Compound & Symmetry & System & Theory & Remark & Result & experiment \\
\hline
Sr2CdWO6 & Imm2 & - & LDA+U & doubtful & effective mass of electrons 1.97 m_e & - \\
Pb2ZrSnS6 & No. 8 & - & r2SCAN meta-GGA & - & effective mass of electrons 0.93 m_e & - \\
Pb3P2As4Cl4 & No. 156 & at 2 GPa & rev-vdW-DF2 & - & volume strain ε_V -7.581 % & - \\
ZnCr2O2Se2 & No. 8 & AFM, alternating (010) planes & PBE0 & - & largest single-site spin moment (m_max) 2.545 μ_B & - \\
MgZnO2 & No. 187 & +1.6% axial strain along [0001] at fixed cross-section & PBEsol+D3(BJ) & - & theoretical bandgap 1.23 eV & MgZnO2 (alloy, P63mc): band gap = 4.5 eV (film) \\
ZrTi3O8 & No. 8 & (100) plane strained biaxially by +1.6% & DFT (PBE) & doubtful & direction-averaged hole mass m_h (harmonic mean) 6.731 m_e & - \\
InBPSb & No. 160 & - & DFT (PBEsol) & - & theoretical bandgap 0.39 eV & - \\
HfZrCN & No. 10 & ordered, space group P2/m, 25% unlike pairs & DFT (PBEsol) & - & DOS within ~0.4 eV of E_F 0.240 states/eV per atom & - \\
In2GaAlSe6 & No. 146 & uniaxially strained by +0.75% along [0001] & SevenNet-l3i5 (machine-learned potential) & - & strain energy 0.299 meV/atom; uniaxial stress (tension positive) 0.529 GPa & - \\
tetragonal GeO2 & - & - & DFT (PBEsol) & - & atomic volume 9.4 A^3/atom & volume = 9.21 Å³/atom (diffraction) \\
MnFe2Ni9 & No. 164 & under biaxial strain of +4.5% in the (0001) plane, other dimensions fixed & DFT (PBE) & - & DOS within ~0.4 eV of E_F 0.889 states/eV per atom; spin polarization around the Fermi energy -49.98 %; largest single-site spin moment (m_max) 3.506 μ_B; strain energy 55.15 meV/atom; ⟨σ_∥⟩ (tension positive) 15.50 GPa & - \\
cubic LaAlO3 & - & [001]–[110] shear strain: +3.38% & WC & - & strain energy 6.323 meV/atom; shearing stress 5.565 GPa & - \\
Hg4S2TeSe & No. 115 & - & r2SCAN meta-GGA & doubtful: it includes the strain energy of another functional's geometry & E_form -0.18 eV atom⁻¹ & - \\
PbC & No. 194 & - & DFT-LDA & - & DOS within ~0.2 eV of E_F 0.469 states/eV per atom; mean carrier speed at the Fermi energy 7.094 10⁵ m/s; ΔE (vs. R-3m phase) 918.7 meV/atom & - \\
MoZrS4 & No. 65 & at 2 GPa & r2SCAN meta-GGA & - & atomic volume 20.6 A^3/atom & - \\
SnSiO4 & No. 109 & under biaxial strain of +2.4% in the (001) plane, other dimensions fixed & rigid-ion Morse (force field) & - & strain energy 16.32 meV/atom; ⟨σ_∥⟩ (tension positive) 9.828 GPa & - \\